crystal & symmetry & theory & result & experiment \\
\hline
trigonal KCdZn2(BO3)2F & P-31c & r²SCAN & bulk modulus 90 GPa & - \\
orthorhombic Ni6AlB3 & Cmc2_1 & r²SCAN & mean Bader charge (Ni) -0.15 e; mean Bader charge (Al) 2.08 e; mean Bader charge (B) -0.40 e & - \\
tetragonal LuPb2 & I4/mmm & r²SCAN & reflectance (450 nm) 66 %; reflectance (550 nm) 72 %; reflectance (633 nm) 73 %; reflectance (650 nm) 73 % & - \\
monoclinic PuHfF7 & P2_1 & r2SCAN+U & net moment 0.6 μB/atom & - \\
tetragonal NiPtO4 & I4_1md & r2SCAN+U & net moment 0.4 μB/atom & - \\
tetragonal Ag2CdGeO4 & I-4 & r²SCAN & states at the Fermi level 0.018 per eV per atom & - \\
four-layer Aurivillius SrBi4Ti4O15 & Cmc2_1 & r²SCAN & distance to the next valence band 0.00 eV & - \\
YSn3 & Amm2 & r²SCAN & nearest neighbours (Sn–Sn) 2.93 Å; nearest neighbours (Y–Sn) 3.12 Å & - \\
tetragonal Li2CaNpS4 & I-4m2 & r²SCAN & energy above hull 16 meV/atom; cohesive energy 4.56 eV/atom; density 4.14 g/cm³ & - \\
monoclinic AlCl4 & C2/m & r2SCAN+rVV10 & mean electron mass 1.60 m_e & - \\
Cr3Ir5 & Cmmm & r²SCAN & energy of formation -0.2 eV/atom & - \\
tetragonal TiNbGa6 & P4/mmm & r²SCAN & plasma frequency 3.19 eV; rms Fermi velocity 5.50 ×10⁵ m/s; resistivity times mean free path 27.1 ×10⁻¹⁶ Ω m²; lowest plasma frequency 2.99 eV; highest plasma frequency 3.29 eV; resistivity times mean free path along best axis 25.5 ×10⁻¹⁶ Ω m² & - \\
hexagonal Ir7Sn4B3 & P6_3/m & r²SCAN & volume 15 Å³/atom & volume = 14.96 Å³/atom (diffraction) \\
Pu2C3-type La2C3 & - & r²SCAN & absorption of a small sphere in water (400 to 700 nm) 33 μm²/μm³; absorption of a small sphere in water (700 to 1350 nm) 8.3 μm²/μm³ & - \\
monoclinic Mn3Ir & P2_1/m & r²SCAN & states at Fermi level with spin-orbit coupling 0.53 per eV per atom; cohesive energy with spin-orbit coupling 4.36 eV/atom & - \\
tetragonal Zr2VMnGe2 & P-4m2 & r²SCAN & energy of formation -0.7 eV/atom & - \\